Formula; Space group; Method; Remark; Result; measured
wolframite indium niobate; -; DFT (PBEsol); -; "cell length a 4.850 Å; lattice parameter b 5.796 Å; c 5.143 Å; β angle 91.00 deg"; a = 4.836, b = 5.771, c = 5.144 Å (powder X-ray diffraction, on the paper's own axes)
wurtzite-stannite copper cadmium germanium sulfide; Pmn21; r2SCANh; -; "cell length a 7.701 Å; lattice parameter b 6.535 Å; c 6.290 Å"; a = 7.692, b = 6.555, c = 6.299 Å (diffraction, on the paper's own axes)
Sn2BaS5; Pccn; SCAN; -; "cell length a 6.692 Å; lattice parameter b 10.725 Å; c 11.536 Å"; a = 6.674, b = 10.607, c = 11.394 Å (293 K, diffraction, on the paper's own axes)
MnI2; P-3m1; optB86b-vdW; -; "cell length a 4.095 Å; c 6.765 Å"; a = 4.146, c = 6.829 Å (CdI2 type, 298 K)
cubic Laves phase Al2Lu; -; vdW-DF2; -; cell length a 7.811 Å; a = 7.742 Å (Cu2Mg type)
3R-ZrCl2; R3m; DFT (PBEsol); -; "cell length a 3.362 Å; c 20.650 Å"; a = 3.38 Å (3-layer polytype)
indium(I) iodide; Cmcm; PBE+D3; -; "cell length a 4.774 Å; lattice parameter b 12.630 Å; c 4.756 Å"; a = 4.75, b = 12.76, c = 4.91 Å (diffraction, on the paper's own axes)
fluorite-type titanium hydride; -; hybrid DFT (HSE06); -; cell length a 4.380 Å; a = 4.44 Å (fcc, made by self-propagating combustion synthesis, X-ray diffraction)
manganese bromide; P-3m1; r2SCAN0; -; "cell length a 3.885 Å; c 6.529 Å"; a = 3.869 Å (CdI2 type)
wittichenite Cu3BiS3; -; B3LYP; -; "cell length a 6.954 Å; lattice parameter b 8.486 Å; c 10.417 Å"; a = 6.706 Å (300 K, powder XRD, on the paper's own axes)
thallium tetrathiophosphate; Pnma; vdW-DF-cx; -; "cell length a 8.716 Å; lattice parameter b 10.675 Å; c 8.961 Å"; a = 8.733, b = 10.849, c = 8.959 Å (diffraction, on the paper's own axes)
antifluorite lithium telluride; -; BEEF-vdW; -; cell length a 6.534 Å; a = 6.517 Å
IrHo; Pm-3m; rev-vdW-DF2; -; cell length a 3.385 Å; a = 3.383 Å (diffraction)
K2FeGe3Se8; P21; RPBE; it relaxed far from the starting structure; "cell length a 7.726 Å; lattice parameter b 13.906 Å; c 18.322 Å; β angle 97.31 deg"; -
kyawthuite (bismuth antimonate); -; HSE06+D3; -; "cell length a 11.931 Å; lattice parameter b 4.869 Å; c 5.422 Å; β angle 105.69 deg"; b = 4.889 Å (powder XRD, on the paper's own axes)
sphalerite zinc telluride; -; optB88-vdW; -; cell length a 6.166 Å; a = 6.1 Å (cubic)
K2Mg(CO3)2; R-3m; BLYP; -; "cell length a 5.232 Å; c 18.165 Å"; a = 5.155, c = 17.31 Å (298 K, synchrotron powder XRD)
manganese phosphorus triselenide; R-3; DFT (PBE); -; "cell length a 6.390 Å; c 22.892 Å"; a = 6.387, c = 19.996 Å (rhombohedral layered van der Waals, hexagonal setting, diffraction)
Fe4PrP12; Im-3; r2SCAN+rVV10; -; cell length a 7.781 Å; a = 7.815 Å (filled skutterudite)
antifluorite sodium telluride; -; hybrid DFT (HSE06); -; cell length a 7.279 Å; a = 7.329 Å (antifluorite)
colquiriite-type LiSAF; -; r2SCAN+rVV10; -; "cell length a 5.036 Å; c 10.247 Å"; a = 5.084, c = 10.21 Å (LiCaAlF6 type)
Rh2GdSi2; I4/mmm; HSEsol; -; "cell length a 4.008 Å; c 9.937 Å"; a = 4.042, c = 9.986 Å (ThCr2Si2-type tetragonal, powder X-ray diffraction)
orthorhombic perovskite samarium scandate; -; DFT (PBEsol); -; "cell length a 5.745 Å; lattice parameter b 7.923 Å; c 5.483 Å"; a = 5.759, b = 7.963, c = 5.528 Å (orthorhombic perovskite, Pnma setting, powder X-ray diffraction, on the paper's own axes)
platinum diarsenide; Pa-3; revPBE; -; cell length a 6.084 Å; a = 5.94 Å (sperrylite, pyrite type, X-ray diffraction)